Calculated properties

- WMo3S6Te2 in P3m1: GGA-PBEsol calculated bandgap energy 0.42 eV
- AgBiF4 in P4/mmm: GGA-PBEsol calculated bandgap energy 1.80 eV
- CuSeO3 in P-1, at 2 GPa: PBEsol+DMFT (remark: not the ground state) calculated bandgap energy 3.40 eV [measured: CuSeO3 (phase not stated) at ambient pressure: band gap = 3.9 eV]
- BaAl2SiSe6 in P1: evGW0@r²SCAN calculated bandgap energy 3.77 eV
- Cu2MnSiSe2Te2 in Fmm2: HISS calculated bandgap energy 1.76 eV
- Li6S2Se in I4/mmm: TASK calculated bandgap energy 4.82 eV
- cubic Cs2SiF6 in #225: v2-sregTM calculated bandgap energy 7.06 eV
- tetragonal Mg2YAu2 in #139: HSE calculated bandgap energy 0.00 eV
- tetragonal Ca4AsSbO in #107, (100)-plane biaxial strain: +0.8%: GW (G₀W₀@PBE) calculated bandgap energy 2.23 eV
- rhombohedral Al4C3, uniaxial [11-20] strain of +3%, laterally clamped: HSE calculated bandgap energy 1.83 eV [measured: unstrained Al4C3 (R-3m): band gap = 2.3 eV (single crystal, optical absorption)]
- rhombohedral Pb2SnBr6 in #166, under 3 GPa pressure: DFT-LDA calculated bandgap energy 1.64 eV
- HfVZnGa in F222: r²SCAN calculated bandgap energy 0.00 eV
- tetragonal Ga2SSe2 in #109: HSE calculated bandgap energy 2.84 eV
- Cu3PS4 in Pmn21, -0.8% biaxial strain in the (001) plane: v2-sregTM calculated bandgap energy 1.26 eV
- orthorhombic BaPbLu4O8 in #38, (001)-plane biaxial strain: -3%: HSE calculated bandgap energy 3.91 eV
- tetragonal ordered TlCd0.5Zn0.5F3 in #123, under 6 GPa pressure: B3PW91 (remark: doubtful: the step to a band edge, which was taken from another method's bands, may not hold here) calculated bandgap energy 5.21 eV
- tetragonal Li2CdSnTe4 in #82: HSE calculated bandgap energy 1.88 eV
- Ga2Al3PSb4 in R3m: DFT-LDA calculated bandgap energy 0.00 eV
- orthorhombic TaFe3Ni2 in #42: DFT-LDA calculated bandgap energy 0.00 eV
- tetragonal RuRh3 in #123: MS2 calculated bandgap energy 0.00 eV
- cubic AgInC4N4 in #215, under 6 GPa pressure: B3PW91 calculated bandgap energy 5.90 eV
- CdSiPBi in I212121, +2.4% uniaxial strain along [010]: HSE calculated bandgap energy 0.25 eV
- In2S3 in Imm2, +1% uniaxial strain along [100]: PBEsol+D3 calculated bandgap energy 0.67 eV [measured: unstrained In2S3 (beta, tetragonal, I41/amd): band gap = 2.0 eV (single crystal, optical absorption)]
- monoclinic Ag2HgGeSSe3 in #8, +1% (001) biaxial strain, out-of-plane dimension fixed: r²SCAN+SOC (remark: doubtful: the gap is so narrow that the bands may be crossed or inverted) calculated bandgap energy 0.11 eV